{"formula": "ZrSSe", "case": "nanosheet, biaxially strained in plane by +2%", "xc": "HSE06@PBE", "calculated VBM–CBM gap [eV]": 1.80}
{"formula": "NaCl-type AgCl", "xc": "PBE", "calculated minimum direct band gap [eV]": 2.923, "expt.": "smallest direct gap = 5.1 eV (roughly, at an unstated temperature, from the absorption edge)"}
{"formula": "La3TiAl2O9", "sg": "#65", "case": "+1.6% (001) biaxial strain, out-of-plane dimension fixed", "xc": "PBEsol", "calculated VBM–CBM gap [eV]": 0.00}
{"formula": "Cu", "case": "+0.8% uniaxial deformation along [110]", "xc": "PET-OMat-S (machine-learned potential)", "mean atomic volume [A^3/atom]": 11.8, "expt.": "unstrained Cu (Fm-3m): volume = 11.58 Å³/atom (diffraction)"}
{"formula": "InSe", "case": "nanosheet, biaxially strained in plane by +0.75%", "xc": "HSE06@PBE", "conduction band minimum below the vacuum level [eV]": 4.11}
{"formula": "Y5InN6", "sg": "#12", "xc": "PET-OMat-S (machine-learned potential)", "B_0 [GPa]": 149}
{"formula": "NiV2O6", "case": "nanosheet", "xc": "PBEsol", "hole effective mass (harmonic mean over directions) [m_e]": 2.685, "largest local magnetic moment (spin contribution) [μB]": 1.449}
{"formula": "Cu5ZnO6", "sg": "#38", "xc": "r2SCAN", "average DOS within approximately ±0.4 eV of the Fermi level [states/eV per atom]": 0.475}
{"formula": "Ag3In3SnSb", "sg": "#6", "case": "+2.4% (010) biaxial strain, out-of-plane dimension fixed", "xc": "LDA", "average DOS within approximately ±0.2 eV of the Fermi level [states/eV per atom]": 0.359, "strain energy E_s [meV per atom]": 10.24, "mean in-plane stress σ_∥ (positive = tensile) [GPa]": 2.776}
{"formula": "GaB2N2P", "sg": "#156", "xc": "LDA", "mean atomic volume [A^3/atom]": 9.4}
{"formula": "InGaTe2", "sg": "Pm", "xc": "PET-MAD-S 1.6+D3(BJ) (machine-learned potential)", "heat of formation [eV atom⁻¹]": -0.44}
{"formula": "MnFeAs", "sg": "#129", "case": "ε_biax = +0.5% in the (001) plane", "xc": "PBEsol", "length of lattice vector a [angstrom]": 3.675, "lattice parameter c [angstrom]": 5.751, "density [g/cm³]": 7.939, "mean nearest-neighbour distance [angstrom]": 2.368, "minimum first-shell distance around Fe [angstrom]": 2.340, "distance from Fe to its farthest first-shell neighbor [angstrom]": 2.627, "expt.": "unstrained MnFeAs (P4/nmm): a = 3.743, c = 5.995 Å (diffraction)"}
{"formula": "Cd2AsI", "sg": "P-6m2", "xc": "MACE-MPA-0 (machine-learned potential)", "remark": "without LO-TO splitting", "highest phonon wavenumber at q = 0 (without LO–TO splitting) [cm^-1]": 133}
{"formula": "NbP", "sg": "#109", "xc": "PBEsol", "heat of formation [eV atom⁻¹]": -1.10}
{"formula": "Ti3TaSi2Ge2", "sg": "#47", "xc": "PET-OMAD-S (machine-learned potential)", "lowest optical phonon frequency at Γ (imaginary shown as negative) [cm^-1]": -40.60}
{"formula": "Zr4AlN3", "sg": "#194", "xc": "PET-OMat-S (machine-learned potential)", "polycrystalline shear modulus in the Voigt-Reuss-Hill approximation [GPa]": 108.5, "isotropic Young's modulus in the Voigt–Reuss–Hill (VRH) scheme [GPa]": 268.8, "C11 [GPa]": 314.6, "C12 [GPa]": 104.3, "C13 [GPa]": 101.8, "C33 [GPa]": 293.6}
{"formula": "Sr2HfFeO6", "sg": "Fm-3m", "case": "spins alternating (111) planes", "xc": "PBE", "density [g/cm³]": 6.786, "mean nearest-neighbour distance [angstrom]": 2.091}
{"formula": "LiI", "sg": "Fm-3m", "xc": "GLLB-SC", "calculated VBM–CBM gap [eV]": 7.13, "expt.": "band gap = 6.1 eV (NaCl structure)"}
{"formula": "Mg3Ti2O7", "sg": "#36", "xc": "PBEsol", "length of lattice vector a [angstrom]": 17.72, "b-axis length [angstrom]": 5.124, "lattice parameter c [angstrom]": 5.310, "density [g/cm³]": 3.866, "mean nearest-neighbour distance [angstrom]": 1.934}
{"formula": "Ga2Al2As3Sb", "sg": "#6", "xc": "LDA", "effective mass of electrons [m_e]": 0.08}
{"formula": "Ta4FeTe4Se4", "sg": "#216", "xc": "MACE-MPA-0 (machine-learned potential)", "remark": "not the ground state", "polycrystalline longitudinal elastic wave velocity v_l [km/s]": 3.601, "transverse acoustic velocity v_T in polycrystalline form [km/s]": 1.849, "Debye temperature derived from elastic moduli [K]": 211.0}
{"formula": "PbZnTe2", "sg": "P3m1", "xc": "PET-MAD-S 1.6 (machine-learned potential)", "remark": "doubtful: it relaxed to a cell whose proportions differ from the given one's by over 8%", "heat of formation [eV atom⁻¹]": -0.38}
{"formula": "SrPd2Sb2", "sg": "#139", "case": "keeping the SrPd2As2 lattice", "xc": "PBEsol", "average DOS within approximately ±0.2 eV of the Fermi level [states/eV per atom]": 0.316}
{"formula": "Hf3Nb3C4", "sg": "P3m1", "xc": "r2SCAN", "average DOS within approximately ±0.2 eV of the Fermi level [states/eV per atom]": 0.427}